Simulation summary

DFT (PBEsol) run on tetragonal Ba2Zr6BCl17 (space group I4/m, No. 87) finished: a = 11.45 Å, lattice constant c = 9.848 Å, mass density = 3.693 g/cc, mean NN distance = 2.527 Å, distance from zirconium to the closest atom in its first coordination shell = 2.281 Å, longest center-to-vertex distance in the Zr coordination polyhedron = 2.643 Å [measured: a = 11.473, c = 9.881 Å (diffraction)]
DFT (PBE) run on Pt2Hg2O7 (space group Fd-3m) finished: a = 10.33 Å, mass density = 10.88 g/cc, mean NN distance = 2.061 Å, distance from platinum to the closest atom in its first coordination shell = 1.995 Å, longest center-to-vertex distance in the Pt coordination polyhedron = 1.995 Å
rev-vdW-DF2 run on WMoTe4 (space group P-6m2), at 1 GPa finished: a = 3.532 Å, lattice constant c = 13.88 Å, mass density = 8.746 g/cc, mean NN distance = 2.736 Å, distance from molybdenum to the closest atom in its first coordination shell = 2.733 Å, longest center-to-vertex distance in the Mo coordination polyhedron = 2.733 Å
DFT (PBE) run on hexagonal LiAg2 intermetallic (space group P-62m, No. 189) finished: a = 7.765 Å, lattice constant c = 2.874 Å, mass density = 7.391 g/cc, mean NN distance = 2.718 Å, distance from silver to the closest atom in its first coordination shell = 2.685 Å, longest center-to-vertex distance in the Ag coordination polyhedron = 2.974 Å
PBE+U run on monoclinic Sb2Cr4O11 (space group C2/m, No. 12) finished: a = 14.39 Å, b = 3.783 Å, lattice constant c = 9.897 Å, β angle of the conventional unit cell = 132.0 °
DFT (PBEsol) run on rhombohedral Hf3Ti2N5 (hafnium titanium nitride) (space group R-3m, No. 166) finished: a = 3.115 Å, lattice constant c = 37.72 Å, mass density = 11.02 g/cc, mean NN distance = 2.181 Å, distance from nitrogen to the closest atom in its first coordination shell = 2.154 Å, longest center-to-vertex distance in the N coordination polyhedron = 2.240 Å
DFT (PBE) run on 2H-AgInO2 (space group P63/mmc) finished: a = 3.340 Å, lattice constant c = 12.72 Å, mass density = 6.882 g/cc, mean NN distance = 2.127 Å, distance from oxygen to the closest atom in its first coordination shell = 2.098 Å, longest center-to-vertex distance in the O coordination polyhedron = 2.211 Å
DFT (PBE) run on trigonal LaLuO3 (lanthanum lutetium oxide) (space group P3m1, No. 156), 8 GPa finished: a = 3.719 Å, lattice constant c = 5.789 Å, mass density = 8.666 g/cc, mean NN distance = 2.252 Å, distance from lanthanum to the closest atom in its first coordination shell = 2.309 Å, longest center-to-vertex distance in the La coordination polyhedron = 2.592 Å
PBE+D3(BJ) run on AlB3N4 (space group Imm2), at 0.5 GPa finished: a = 2.636 Å, b = 13.04 Å, lattice constant c = 4.703 Å, mass density = 2.370 g/cc, mean NN distance = 1.499 Å, distance from aluminum to the closest atom in its first coordination shell = 1.660 Å
PBE+D3(BJ) run on monoclinic WTaS4 (tungsten tantalum sulfide) (space group P2_1/m, No. 11), 6 GPa finished: a = 5.619 Å, b = 3.204 Å, lattice constant c = 11.36 Å, mass density = 8.102 g/cc, mean NN distance = 2.416 Å, ⟨d⟩ from the Ta site to its 8 NNs = 2.630 Å
DFT (PBEsol) run on orthorhombic Zr3MoN4 (zirconium molybdenum nitride) (space group Cmmm, No. 65), -0.75% [010] uniaxial strain finished: a = 6.303 Å, b = 8.906 Å, lattice constant c = 3.197 Å, mass density = 7.877 g/cc, mean NN distance = 2.222 Å, distance from nitrogen to the closest atom in its first coordination shell = 2.210 Å
DFT (PBE) run on monoclinic PdNiSi2 (palladium nickel silicide) (space group P2_1/m, No. 11) finished: a = 5.409 Å, b = 3.410 Å, lattice constant c = 5.938 Å, mass density = 6.710 g/cc, mean NN distance = 2.352 Å, β angle of the conventional unit cell = 90.47 °